In experiments on Ta (Im-3m), the volume is 18.06 Å³/atom (diffraction). We ran GAM on body-centered cubic Ta and found that its volume per atom is 18 A^3/atom.

When tetragonal InNi2La2 in No. 127 is calculated with MACE-MPA-0 (machine-learned potential), the volume per atom is 23 A^3/atom.

We ran DFT (PBEsol) on Hg8S6TeSe in Pm (remark: doubtful: two programs disagree under PBEsol) and found that its volume per atom is 27 A^3/atom.

Experimentally, GaP (F-43m) has a volume of 20.24 Å³/atom (diffraction). When rock-salt GaP in Fm-3m is calculated with DFT (PBEsol), the volume per atom is 16 A^3/atom.

When monoclinic AlGa3Au2Ca2 in No. 8 (at 4 GPa) is calculated with DFT (PBEsol), the volume per atom is 19 A^3/atom.

When tetragonal O in No. 136 is calculated with HSE06+D3, the volume per atom is 19 A^3/atom.

When C2H6Cl5SeTa in Cmc21 (at 2 GPa) is calculated with HSE06+D3, the volume per atom is 16 A^3/atom.

We ran r²SCAN-L on Sc4SiGeTe2 in P2/m and found that its volume per atom is 23 A^3/atom.

When monoclinic SnAgGe2Te4 in No. 10 (+0.75% uniaxial strain along [010]) is calculated with DFT (r2SCAN), the volume per atom is 27 A^3/atom.

When monoclinic CdMg2O3 in No. 10 is calculated with DFT (PBEsol), the volume per atom is 11 A^3/atom.

As measured, unstrained CoPb2TeO6 (Fm-3m) has a volume of 12.82 Å³/atom (diffraction). When rhombohedral CoPb2TeO6 in No. 148 (+2.4% uniaxial strain along [0001]) is calculated with PET-OMat-S (machine-learned potential), the volume per atom is 13 A^3/atom.

When Zr5NbC2As2 in Amm2 is calculated with PET-OMat-S (machine-learned potential), the volume per atom is 17 A^3/atom.

We ran DFT (PBEsol) on orthorhombic Ni2Ge3Si in No. 39 (at 1.5 GPa) and found that its volume per atom is 14 A^3/atom.

When Mn2Ge in P63/mmc (spins ferromagnetic) is calculated with DFT (PBEsol), the volume per atom is 12 A^3/atom.

When unstrained AlN (P63mc) is measured, the volume is 10.43 Å³/atom (diffraction). When cubic AlN in No. 225 (-2% uniaxial strain along [110]) is calculated with DFT-LDA, the volume per atom is 8 A^3/atom.

In experiments on SnMnCu2 (Fm-3m), the volume is 14.72 Å³/atom (diffraction). We ran DFT (PBEsol) on Heusler SnMnCu2 (spins parallel) and found that its volume per atom is 14 A^3/atom.

When orthorhombic BiSc3O7 in No. 63 is calculated with DFT (r2SCAN), the volume per atom is 12 A^3/atom.

We ran MACE-MPA-0 (machine-learned potential) on spinel Fe2CoO4 in No. 227 and found that its volume per atom is 11 A^3/atom.

We ran PET-OMAD-S (machine-learned potential) on SrMgGa4 in P6/mmm and found that its volume per atom is 21 A^3/atom.

We ran DFT (PBEsol) on Ti5Rh4Co in P4/mmm and found that its volume per atom is 14 A^3/atom.

When BaAu2Al2 in P4/nmm (at 0.5 GPa) is calculated with PET-MAD-S 1.6 (machine-learned potential), the volume per atom is 23 A^3/atom.

When 3R-CaGe2 in R-3m is calculated with MACE-MPA-0 (machine-learned potential), the volume per atom is 24 A^3/atom.

When tetragonal Sc2Na2As2O in No. 139 (+3.6% uniaxial strain along [001]) is calculated with SevenNet-l3i5 (machine-learned potential), the volume per atom is 21 A^3/atom.

When trigonal Co6USc3Ge2 in No. 156 is calculated with r²SCAN+SOC, the volume per atom is 14 A^3/atom.